Shear modulus, by material and method

Fe3S (I-4)
- calculated, DFT-r2SCAN: 35.8 GPa
- lab: 46 GPa (tetragonal, magnetic, powder, 300 K, NRIXS with equation of state)

rock-salt NbC (Fm-3m)
- calculated, DFT-HSE06: 230.1 GPa
- calculated, DFT (LDA): 227.1 GPa
- calculated, PBE0: 236 GPa
- lab: 182 GPa

EuAgSb (P63/mmc)
- calculated, DFT-r2SCAN: 30.6 GPa
- calculated, r2SCAN+rVV10: 32.8 GPa
- lab: 30.4 GPa (hexagonal, Ag site fully occupied, ceramic, ultrasonic sound velocities)

Cu3SbSe4 (I-42m)
- calculated, DFT-r2SCAN: 23.8 GPa
- calculated, DFT (LDA): 23.2 GPa
- calculated, DFT-PBEsol: 21.6 GPa
- lab: 19 GPa (298 K)

Mg10Si3O14(OH)4 (Pnnm)
- calculated, DFT-r2SCAN: 99.5 GPa
- lab: 96.99 GPa (superhydrous B, Hill average of single-crystal elastic constants)

MgO (Fm-3m)
- calculated, DFT-PBE: 119.9 GPa
- calculated, DFT (LDA): 136.6 GPa
- calculated, DFT-PBEsol: 126.7 GPa
- lab: 132 GPa (298 K)
- lab: 130 GPa (periclase, 298 K)
- lab: 128 GPa

zinc-blende InP
- calculated, DFT-r2SCAN: 34.61 GPa
- calculated, DFT-PBEsol: 32.27 GPa
- calculated, DFT (LDA): 33.91 GPa
- lab: 34 GPa
- lab: 33 GPa
- lab: 36.5 GPa (zincblende, isotropic polycrystal average)

UB4 (P4/mbm)
- calculated, DFT-r2SCAN: 189 GPa
- lab: 191.6 GPa (polycrystal, resonant ultrasound)

AlB2-type MgB2 (P6/mmm)
- calculated, DFT-HSE06: 127 GPa
- calculated, DFT-r2SCAN: 128 GPa
- calculated, DFT (LDA): 130.2 GPa
- lab: 115.6 GPa (polycrystal, 295 K, resonant ultrasound spectroscopy)

spinel Co3O4
- calculated, DFT-PBEsol: 82.28 GPa
- calculated, DFT-HSE06: 97.6 GPa
- calculated, DFT-PBE: 82.5 GPa
- lab: 83.7 GPa (polycrystal, 295 K, resonant ultrasound spectroscopy)

rock-salt FeO
- calculated, r2SCAN+U: 56.2 GPa
- calculated, DFT (LDA): 79.7 GPa
- calculated, DFT-PBEsol: 47.85 GPa
- lab: 46.8 GPa (cubic, single crystal, isotropic average from single-crystal constants, nonstoichiometric wüstite, zero-pressure value of linear fit, GHz ultrasonic interferometry)

η-MgZn2 (P63/mmc)
- calculated, r2SCAN+rVV10: 44 GPa
- calculated, DFT-PBEsol: 37 GPa
- calculated, DFT-r2SCAN: 42 GPa
- lab: 32.6 GPa (single crystal, Hill average of measured single-crystal elastic constants)

alpha-NbO2 (I41/a)
- calculated, PBE0: 101 GPa
- calculated, DFT (LDA): 82.7 GPa
- calculated, DFT-HSE06: 99.71 GPa
- lab: 97.7 GPa (tetragonal, 298 K, Hill average from single-crystal constants, ultrasonic pulse)

gahnite (ZnAl2O4)
- calculated, DFT-r2SCAN: 110 GPa
- calculated, DFT-PBEsol: 103.7 GPa
- calculated, PBE0: 111 GPa
- lab: 95.1 GPa (gahnite, Voigt-Reuss-Hill average, Brillouin scattering)

MAX-phase Ti2AlN
- calculated, DFT (LDA): 129 GPa
- calculated, DFT-r2SCAN: 130 GPa
- calculated, DFT-HSE06: 136 GPa
- lab: 120 GPa (speed of sound)
- lab: 124 GPa (MAX phase, hexagonal)

C15 ZrMo2 (Fd-3m)
- calculated, DFT-PBE: 57.9 GPa
- calculated, DFT (LDA): 58.3 GPa
- calculated, DFT-r2SCAN: 60.5 GPa
- lab: 66.1 GPa (C15 Laves, polycrystal, corrected for porosity, sample contains 5% Mo, pulse-echo ultrasound)